{"compound": "tetragonal aluminium phosphide (AlP)", "space_group": "P42/mnm, tetragonal", "lab value": "AlP (zincblende, F-43m): smallest direct gap = 3.62 eV (298 K)", "method": "hybrid DFT (HSE06)", "calculated minimum direct band gap [eV]": 2.590}
{"compound": "MgZn2S2Se", "space_group": "Imm2", "method": "SCAN+rVV10", "electron effective mass [mₑ]": 0.20}
{"compound": "tetragonal KF2", "space_group": "I4/mmm, tetragonal", "method": "DFT (PBEsol)", "cell volume per atom [A^3/atom]": 16.4}
{"compound": "YZn2Ge", "space_group": "P4/mmm", "system": "+2.4% biaxial strain in the (001) plane", "method": "DFT-LDA", "lowest zone-center optical phonon frequency (negative if imaginary) [1/cm]": 72.76}
{"compound": "tetragonal Zn4O3S", "space_group": "I-42m, tetragonal", "system": "at p = 12 GPa", "method": "DD-r2SCANH", "calculated minimum direct band gap [eV]": 3.196}
{"compound": "hexagonal VYN2", "space_group": "P63/mmc, hexagonal", "method": "hybrid DFT (HSE06)", "remark": "without LO-TO splitting", "ω_max(Γ) [1/cm]": 737}
{"compound": "Sb2AsS2", "space_group": "C2/m", "system": "at 1 GPa", "lab value": "Sb2AsS2 (C2/m) at ambient pressure: volume = 24.04 Å³/atom (diffraction)", "method": "HSE06+D3(BJ)", "cell volume per atom [A^3/atom]": 22.0}
{"compound": "tetragonal iron digermanide (FeGe2)", "space_group": "I4/mcm, tetragonal", "lab value": "ordered moment = 1 μB (for Fe, 4.2 K, approximate)", "method": "AM05", "N(E) within ~0.2 eV of EF [states/eV per atom]": 0.506, "spin polarization near the Fermi level [%]": -18.58, "maximum local spin moment [Bohr magnetons]": 1.358}
{"compound": "tetragonal SiGeS4", "space_group": "I41/a, tetragonal", "method": "rVV10", "heat of formation [eV atom⁻¹]": -0.56}
{"compound": "tetragonal In6ScY", "space_group": "P4/mmm, tetragonal", "method": "MS0", "heat of formation [eV atom⁻¹]": -0.43}
{"compound": "monoclinic InRbCs2F4", "space_group": "P2/m, monoclinic", "method": "vdW-DF2", "heat of formation [eV atom⁻¹]": -2.69}
{"compound": "trigonal Mo2Ta3Nb4", "space_group": "P-3m1, trigonal", "system": "using the Nb4W3Mo2 cell parameters", "method": "DFT-LDA", "N(E) within ~0.2 eV of EF [states/eV per atom]": 1.008}
{"compound": "PdCuAsO", "space_group": "P4/nmm", "method": "HISS", "calculated band gap Eg [eV]": 0.00}
{"compound": "tetragonal WCs2OCl5", "space_group": "I4mm, tetragonal", "method": "DFT (PBEsol)", "remark": "without LO-TO splitting", "ω_max(Γ) [1/cm]": 949}
{"compound": "trigonal Ti3ZrSb2P2", "space_group": "P3m1, trigonal", "method": "PET-OMat-S (machine-learned potential)", "cell volume per atom [A^3/atom]": 18.9}
{"compound": "rhombohedral Al3InPSb3", "space_group": "R3m, rhombohedral", "method": "DFT (r2SCAN)", "remark": "without LO-TO splitting", "ω_max(Γ) [1/cm]": 422}